Within GW (G0W0@r2SCAN), Bi2MgPtO6 in P21/c is found to have a calculated minimum direct band gap of 3.04 eV, a quasiparticle renormalization factor Z at the VBM of 0.76, a quasiparticle weight at the conduction band minimum of 0.79, a calculated fundamental gap including spin–orbit effects of 2.72 eV and a calculated direct gap Eg,dir with spin-orbit coupling included of 2.86 eV.
TbZnB5O10 in P21/c was studied in HSE (remark: 4f levels left out), where its calculated minimum direct band gap equals 7.36 eV.
CsNpF4 in Pnma was studied in r2SCAN+U, where its calculated minimum direct band gap equals 2.81 eV and its calculated fundamental gap including spin–orbit effects equals 2.55 eV.
C12H14N4S2 in P-1 was studied in HSE, where its calculated minimum direct band gap equals 3.90 eV and its calculated fundamental gap including spin–orbit effects equals 3.82 eV.
sodalite-type Sr4Al6WO16 in I-43m was studied in GW (G0W0@r2SCAN), where its calculated minimum direct band gap equals 6.62 eV, its quasiparticle renormalization factor Z at the VBM equals 0.80, its quasiparticle weight at the conduction band minimum equals 0.87, its calculated fundamental gap including spin–orbit effects equals 6.62 eV and its calculated direct gap Eg,dir with spin-orbit coupling included equals 6.62 eV.
Within HSE, BaCuPo2O7 in Ama2 is found to have a calculated minimum direct band gap of 1.67 eV and a calculated fundamental gap including spin–orbit effects of 1.70 eV.
C9H13ClN2O6 in P21 was studied in HSE, where its calculated minimum direct band gap equals 3.69 eV and its calculated fundamental gap including spin–orbit effects equals 3.69 eV.
Within HSE, BaPbMnSe3 in Cmcm is found to have a calculated minimum direct band gap of 2.20 eV and a calculated fundamental gap including spin–orbit effects of 1.88 eV.
Within r2SCAN+rVV10, RbScPo2 in R-3m is found to have a calculated minimum direct band gap of 1.37 eV and a calculated fundamental gap including spin–orbit effects of 0.11 eV.
Ba2WO5 in Pnma was studied in GW (G0W0@r2SCAN), where its calculated minimum direct band gap equals 4.75 eV, its quasiparticle renormalization factor Z at the VBM equals 0.75, its quasiparticle weight at the conduction band minimum equals 0.80, its calculated fundamental gap including spin–orbit effects equals 4.68 eV and its calculated direct gap Eg,dir with spin-orbit coupling included equals 4.72 eV. As measured, it has a band gap of 3.9 eV (powder, UV-vis diffuse reflectance).
Li2ScTiO4 in Imm2 was studied in HSE, where its calculated minimum direct band gap equals 1.88 eV.
Within HSE, Rb2WCl2F4 in C2/m is found to have a calculated minimum direct band gap of 2.52 eV.
Within HSE, La2O2(SeO4) in C2/c is found to have a calculated minimum direct band gap of 5.40 eV and a calculated fundamental gap including spin–orbit effects of 5.24 eV.
CsRu(SO4)2 in C2/m was studied in HSE, where its calculated minimum direct band gap equals 2.40 eV.
YCoS3 in Pnma was studied in HSE, where its calculated minimum direct band gap equals 0.98 eV and its calculated fundamental gap including spin–orbit effects equals 0.98 eV.
Within HSE, Ni2In-type BaF2 is found to have a calculated minimum direct band gap of 8.17 eV and a calculated fundamental gap including spin–orbit effects of 7.99 eV. Experiment gives BaF2 (Fm-3m) a smallest direct gap of 11.0 eV (far-UV reflectance). Experiment gives BaF2 (fluorite, Fm-3m) a band gap of 10.59 eV (low temperature).